Within DFT-PBEsol, CaMn2Te3 (space group P-3m1) (remark: not the ground state) is found to have a cell parameter a of 4.152 Å and a unit-cell parameter c of 10.30 Å.
Within DFT-PBE, MgCd3Se2Te2 (space group P3m1) is found to have a bulk elastic modulus of 39 GPa.
Within DFT-PBE, the (10-10) surface of hexagonal-diamond Ge (space group P63/mmc) (6.9 Å film, hydrogen-capped) is found to have an EA of 3.5 eV.
A (010)-oriented surface of C54-titanium disilicide (t_film = 6.2 Å) was studied in DFT-PBE, where its specific surface energy equals 1.8 J m-2.
Within DFT (r2SCAN), a (11-20)-oriented surface of CaAgAs (space group P6_3/mmc) (t_film = 11.1 Å) is found to have a specific surface energy of 0.9 J m-2.
Within DFT-PBEsol, a neutral O vacancy (site 1 of 2) in HfZrGe2O8 (space group I-4) (24-atom cell, from the pure elements) (remark: doubtful: it includes the strain energy of another functional's geometry) is found to have a formation energy E_f of 3.9 eV.
A vanadium-on-tungsten substitution (site 1 of 4) in WSeTe (space group P3m1) (1 out of 12) was studied in PET-OMat-S+D3(BJ) (machine-learned potential), where its substitution energy equals -0.6 eV.
A (100)-oriented film of Na2Au3 (~7 Å thick, outermost Au replaced by Ag) was studied in DFT-PBE, where its average distance from each atom to its closest neighbor equals 2.842 Å, its geometric thickness (center to center of the outermost atoms) equals 4.786 Å and its shortest interatomic distance between a substituted site and the remainder of the film equals 2.771 Å.
As measured, InP (F-43m) has a longitudinal speed of sound of 4.99 km/s, a transverse speed of sound of 3.1 km/s (zincblende, 300 K) and a Debye temperature of 321 K (zincblende, 300 K). InP (indium(III) phosphide) was studied in DFT-PBE, where its polycrystalline longitudinal sound velocity equals 4.712 km/s, its S-wave velocity of the polycrystalline material equals 2.620 km/s and its Debye temperature derived from elastic moduli equals 291.6 K.
The (11-20) surface of ZnSiN2 (space group R-3m) (5.6 Å film) was studied in PET-OMat-S (machine-learned potential), where its specific surface energy equals 1.2 J m-2.
Within DFT-PBE, a (10-10)-oriented surface of Ti3CN2 (space group P-3m1) (t_film = 5.2 Å) (remark: doubtful: the average over energy may be far from the value at the Fermi level itself, and can even change the other way) is found to have an electronic DOS in a window of about ±0.2 eV centered on the Fermi energy of 0.477 states/eV per atom.
Mo2WO9 (space group P-3m1) was studied in MACE-MPA-0 (machine-learned potential), where its shear modulus (VRH average) equals 109.4 GPa, its aggregate Young's modulus Y (VRH) equals 276.5 GPa and its frequency of the highest optical mode at Γ in the computed cell equals 978.4 cm^-1.
A (001)-oriented film of Zr2Ag (~12 Å thick, outermost Zr replaced by Ti) was studied in DFT (r2SCAN), where its work function φ equals 4.0 eV.
Measurements on NaBr (Fm-3m) find a volume of 26.65 Å³/atom (305 K, diffraction). B1 sodium bromide was studied in DFT-PBEsol, where its volume equals 26 Å^3/atom.
Within DFT-PBE, Na2BaMgN2O8 (space group P-3) (remark: doubtful) is found to have a hole effective mass mh* harmonically averaged over directions of 2.359 m_0.
A (110)-oriented film of Rh (rhodium metal) (~13 Å thick, outermost Rh replaced by Ag) was studied in revPBE, where its calculated energy gap equals 0.0 eV.
Within MACE-MPA-0 (machine-learned potential), a neutral carbon monovacancy (site 2 of 5) in Ti2Si3C5 (space group P3m1) (vs. pure elements, 30 atoms/cell) is found to have a formation energy E_f of 1.7 eV.
Within DFT (LDA), PdZn (space group R-3m) is found to have a cell parameter a of 2.830 Å and a unit-cell parameter c of 11.92 Å.
A tantalum-on-tungsten substitution in WO3 (tungsten(VI) oxide) (space group P-42_1m) (25% Ta-doped) was studied in revTPSS (remark: doubtful: the moment doesn't fit the electron count, so bands are partly filled on this k-mesh), where its net magnetic moment of the simulation cell (spin only) equals 0.558 μ_B and its highest spin magnetic moment among all atomic sites equals 0.135 μ_B.
A (100)-oriented surface of MgCdF4 (space group Cmmm) (t_film = 7.0 Å) was studied in DFT-PBEsol, where its EA equals 4.7 eV.
When GaAs (F-43m) is measured, the formation enthalpy is -71 kJ/mol (298 K). GaAs (gallium(III) arsenide) was studied in DFT-PBE, where its ΔHf equals -0.3 eV/atom.
Within PET-OMAD-S (machine-learned potential), a (110)-oriented surface of HfGeTe4 (space group Cmc2_1) (t_film = 3.8 Å) is found to have a specific surface energy of 0.5 J m-2.
Within DFT-PBE, a neutral Hf vacancy in Hf2S (space group P63/mmc) (24-atom cell) is found to have an average outward displacement of the defect's nearest neighbors of 0.005 Å and a maximum change in position of a host atom of 0.060 Å.
Within PET-OMAD-S (machine-learned potential), a neutral S-on-Se antisite in MgCdSSe (space group Pmm2) (32-atom cell, from the pure elements) is found to have a formation energy E_f of -0.3 eV.
Within DFT (r2SCAN), the (111) surface of Mg2Si (space group Fm-3m) (18.3 Å film) (remark: doubtful: it includes the strain energy of another functional's geometry) is found to have a specific surface energy of 0.7 J m-2.
3R-MoSSe (space group R3m) was studied in DFT (LDA) (remark: doubtful: it includes the strain energy of another functional's geometry), where its ΔHf equals -0.9 eV/atom.
A 2D sheet of W2Se3S (space group Cm) (thickness 1 layer) was studied in PBE+D3(BJ), where its average distance from each atom to its closest neighbor equals 2.473 Å, its geometric thickness (center to center of the outermost atoms) equals 3.422 Å, its cell parameter a equals 3.251 Å and its unit-cell parameter b equals 5.627 Å.
A neutral silicon monovacancy (site 1 of 2) in Sn3GeSi2N8 (space group Pm) (periodic cell with 28 atoms) was studied in DFT (LDA) (remark: doubtful: the moment doesn't fit the electron count, so bands are partly filled on this k-mesh), where its net magnetic moment of the simulation cell (spin only) equals 3.497 μ_B and its highest spin magnetic moment among all atomic sites equals 1.165 μ_B.
Within DFT-PBE, a (100)-oriented surface of Ga2AlAs2Sb (space group I-4m2) (t_film = 4.2 Å) is found to have an IP of 5.0 eV.
When NbC (Fm-3m) is measured, a = 4.462 Å (cubic, X-ray diffraction) and the density is 7780 kg/m³ (298 K). Within DFT-PBEsol, rocksalt niobium monocarbide is found to have a cell parameter a of 4.448 Å, a mass density of 7.919 g/cm3, an average distance from each atom to its closest neighbor of 2.224 Å and a shortest interatomic contact of 2.224 Å.
A (010)-oriented surface of TaNb (space group Cmme) (t_film = 4.7 Å) was studied in AM05, where its electronic DOS in a window of about ±0.2 eV centered on the Fermi energy equals 1.358 states/eV per atom.
Within EAM (force field), a (001)-oriented surface of FeCo2 (space group Cmcm) (t_film = 8.1 Å) is found to have a specific surface energy of 1.8 J m-2.